Computed values

| Crystal | Space group | Case | Functional | Remark | Formation energy [eV/atom] | observed |
|---|---|---|---|---|---|---|
| tetragonal Ho2SbO2 | I4/mmm, no. 139 | - | r2SCAN | - | -2.82 | - |
| monoclinic Al2B4AsP3Sb2 | Cm, no. 8 | - | r2SCAN | - | -0.07 | - |
| rhombohedral KBiSe2 | R3m, no. 160 | - | r2SCAN | - | -0.90 | - |
| Sn2Pt2SSe7 | Cm | sheet, 1 layer | PET-OMat-S (machine-learned potential) | doubtful: it includes the strain energy of another functional's geometry | -0.39 | - |
| KInH | R-3m | - | r2SCAN | doubtful: it includes the strain energy of another functional's geometry | -0.27 | - |
| orthorhombic RaAg2SnS4 | I222, no. 23 | - | HSE06 | - | -0.88 | - |
| rhombohedral Li2TeI6 | R-3, no. 148 | - | PBEsol+D3(BJ) | doubtful: it includes the strain energy of another functional's geometry | -1.01 | - |
| orthorhombic TaNbMnB4 | Imm2, no. 44 | - | r2SCAN | - | -0.70 | - |
| monoclinic Sc3TaNb2C6 | C2/m, no. 12 | - | PET-MAD-S 1.6 (machine-learned potential) | - | -0.79 | - |
| tetragonal Mg12RhIn3 | P4/mmm, no. 123 | - | r2SCAN | - | -0.14 | - |
| rhombohedral Sc4PdZnGa2 | R-3m, no. 166 | - | HSE06 | doubtful: it includes the strain energy of another functional's geometry | -0.72 | - |
| monoclinic CsHgBrI2 | P21/m, no. 11 | - | MACE-MPA-0 (machine-learned potential) | - | -1.06 | - |
| BaPd4Ge4 | I4/m | - | HSE06 | doubtful: it includes the strain energy of another functional's geometry | -0.61 | - |
| CoNi2Al4 | C2/m | - | r2SCAN | - | -0.50 | - |
| M-yttrium tantalate | - | - | HSE06 | - | -3.44 | formation enthalpy -2067 kJ/mol (powder, 298 K, oxide melt solution calorimetry) |
| GeO2 | C2/m | - | r2SCAN+rVV10 | - | -1.85 | GeO2 (phase not stated): formation enthalpy -580 kJ/mol (298 K) |
| hexagonal In3P2As | P63mc, no. 186 | - | PBEsol | - | -0.19 | - |
| cubic YScPd2 | Fm-3m, no. 225 | - | r2SCAN | - | -0.89 | - |
| rhombohedral KScSeTe | R3m, no. 160 | - | r2SCAN | - | -1.67 | - |
| hexagonal TiAg2 | P6/mmm, no. 191 | - | PET-OMAD-S (machine-learned potential) | - | 0.03 | - |
| orthorhombic YCuSnS3 | Ama2, no. 40 | - | MACE-MPA-0 (machine-learned potential) | - | -1.05 | - |
| hexagonal WO3 | P6/mmm | - | r2SCAN | - | -2.27 | WO3 (monoclinic, P21/c): formation enthalpy -842.7 kJ/mol (298 K) |
| monoclinic Mo5Se8Te2 | Cm, no. 8 | - | rVV10 | - | -0.50 | - |
| CaRh2Al2 | P4/mbm | - | WC | doubtful: it includes the strain energy of another functional's geometry | -0.82 | - |
| orthorhombic TaIr | Pmma, no. 51 | - | LAK | doubtful: it includes the strain energy of another functional's geometry | -0.68 | - |
| tetragonal AgBiF4 | P4/mmm, no. 123 | - | vdW-DF3-opt2 | doubtful: it includes the strain energy of another functional's geometry | -2.01 | - |
| Cu2CdSnSe3Te | Cm | - | MACE-MPA-0 (machine-learned potential) | - | -0.34 | - |
| CaNiSi2 | P63/mmc | - | r2SCAN | - | -0.60 | - |
| Y3Cu4Si4 | Immm | - | MS-B86bl | doubtful: it includes the strain energy of another functional's geometry | -0.63 | - |
| tetragonal Zr5Pt3 | P-4m2, no. 115 | - | SevenNet-0 (machine-learned potential) | - | -0.64 | - |
| orthorhombic Ba3SrZr2S4Te4 | Amm2, no. 38 | - | HSE06 | - | -1.91 | - |
| WCoPt | Imm2 | - | HSE06 | doubtful: it includes the strain energy of another functional's geometry | 0.12 | - |